First-principles data

1. CaTiO3 (Amm2): AM05 volume per atom 12 Å³/atom [experiment: CaTiO3 (Pnma): volume = 11.18 Å³/atom (diffraction)]